Compound; Symmetry; System; Functional; Remark; Calculated electronic band gap [eV]; experimental value
Mg5ZnSe3Te3; P3m1; -; HSE06; -; 2.54; -
COTe; R3m; -; DD-PBE0; -; 5.40; -
GaBPAs; R3m; -1.2% isotropic strain within the (0001) plane; evGW0@r2SCAN; -; 1.38; -
GeH3Cl; Cmc21; -; HSE06+D3; -; 6.16; -
Pb2SBr2; R-3m; -; evGW0@r2SCAN; -; 2.38; -
Mg2CdY3Cu3; Amm2; -1.5% biaxial strain in the (001) plane; HSE06; -; 0.00; -
Si2GeC3; Cm; -1.6% isotropic strain within the (100) plane; PBEsol; -; 1.43; -
Y2CoMnCSi2; Cm; uniaxial strain ∥ [001]: -1%; PBEsol; -; 0.00; -
SeO2; C2/c; -; rev-vdW-DF2; doubtful: it relaxed to a cell whose proportions differ from the given one's by over 8%; 2.50; -
Cs2InCrCl6; Fm-3m; -; r2SCAN50; not the ground state; 4.59; -
alpha-PbO2-type SnO2; Pbcn; +2.4% uniaxial strain along [001]; HSE06; -; 3.01; SnO2 (Pbcn): band gap 3.74 eV (film, optical transmission)
C30H12O4; P-1; at 6 GPa; HSE06+D3; -; 1.68; C30H12O4 (P-1): optical gap 2.2 eV (film, UV-vis absorption onset)